Calculated properties

With WC, we obtain for S2 Sb2 Se1 (Immm, no. 71) a reflectance at 589 nm of 61.37 %, an index of refraction at 589 nm of 4.500, an optical constant k at λ = 589 nm of 4.043, an index of refraction at 193 nm of 1.031 and an optical constant k at λ = 193 nm of 1.279. Calculations on BiInO3 (Pna21) (+0.75% biaxial strain in the (100) plane) with PBEsol yield a threshold energy for strong absorption (10 per micrometer) of 3.032 eV, a reflectance at 589 nm of 21.89 %, an index of refraction at 589 nm of 2.759, an optical constant k at λ = 589 nm of 0.000, an index of refraction at 193 nm of 1.925 and an optical constant k at λ = 193 nm of 1.583. With TASK, we obtain for Ga2SeTe2 (Imm2) (+2.25% uniaxial strain along [100], other dimensions held) a calculated minimum direct energy gap of 2.081 eV. In experiments on unstrained Ga2SeTe2 (defect zincblende, vacancies without long-range order, F-43m), the band gap is 1.27 eV (optical transmission and reflectance). Calculations on Hg3Zn5S6Te2 (P3m1) with r²SCAN yield a density of 5.926 g/cm3, a mean nearest-neighbour (NN) spacing of 2.421 Å, a lattice parameter a of 4.077 Å, a unit cell dimension c of 26.79 Å and a mean distance between the mercury site and the 4 closest atoms of 2.570 Å.